DFT results

AgLuTe2 [P-42_1m, no. 113]
functional: hybrid DFT (HSE06)
cell length a: 7.087 Å
c-axis lattice parameter: 4.602 Å
density: 7.731 g/cc
mean nearest-neighbour (NN) spacing: 2.907 Å
shortest nearest-neighbor distance: 2.870 Å
observed: AgLuTe2 (trigonal, CuScS2 type, P3m1): density 8.06 g/cm³ (X-ray)

TiAl2 [Cmmm]
functional: DFT (r2SCAN)
cell length a: 3.916 Å
unit-cell edge length b: 12.09 Å
c-axis lattice parameter: 3.982 Å
observed: a = 3.959, b = 12.094 Å (diffraction, on the paper's own axes)

Bi2ZnLa6 [P-62m, no. 189]
functional: DFT (r2SCAN)
cell length a: 8.726 Å
c-axis lattice parameter: 4.531 Å
density: 7.317 g/cc
mean nearest-neighbour (NN) spacing: 3.262 Å
shortest nearest-neighbor distance: 3.053 Å

RhMnCuSe4 [Imma, no. 74]
functional: DFT (r2SCAN)
remark: not the ground state
cell length a: 7.267 Å
unit-cell edge length b: 7.407 Å
c-axis lattice parameter: 10.30 Å